First-principles data

According to WC, cubic Cs2NaMnF6 (cesium sodium manganese fluoride) (Fm-3m, No. 225) has a density of states N(E) averaged over approximately E_F ± 0.2 eV of 0.494 states/eV per atom, a spin polarization P close to the Fermi level of 100 % and a largest atomic spin magnetic moment of 3.589 μ_B. According to GFN1-xTB (tight binding), rhombohedral moly disulfide (+1.5% (0001) biaxial strain, out-of-plane dimension fixed) (remark: doubtful: it relaxed to a cell whose proportions differ from the given one's by over 8%) has a frequency of the lowest Γ-point optical mode (negative values denote imaginary frequencies) of 232.7 cm^-1. According to r²SCAN, hexagonal Li2Co3NbO8 (lithium cobalt niobium oxide) (P63mc, No. 186) has a magnetic moment per atom of 0.0 Bohr magnetons per atom. According to GW (G0W0 from PBEsol), zinc blende cadmium(II) selenide (F-43m, No. 216) has a computed energy gap of 1.2 eV. Experimentally, CdSe (F-43m) has a band gap of 1.7 eV (zincblende, 300 K). At the GGA-PBEsol level, trigonal InGaNAs (P3m1, No. 156) (+2.4% uniaxial deformation along [1-100]) shows a volume per atom of 19 Å^3/atom. According to HSE06@PBE, hexagonal diamond Si (P63/mmc) (+1% biaxial strain in the (10-10) plane, other dimensions held) has a computed energy gap of 0.9 eV. When unstrained Si (4-layer polytype, P63/mmc) is measured, the band gap is 1.2 eV (optical transmission). At the LDA level, GeSi2O6 (C222) (on the lattice of SnSi2O6) (remark: doubtful) shows a hole effective mass m_h* harmonically averaged over directions of 3.089 m_e. According to HSE, trigonal CdZnS2 (cadmium zinc sulfide) (P3m1, No. 156) (+2.4% (0001) biaxial strain, out-of-plane dimension fixed) has a computed smallest valence-to-conduction band gap at the same k-point of 2.352 eV.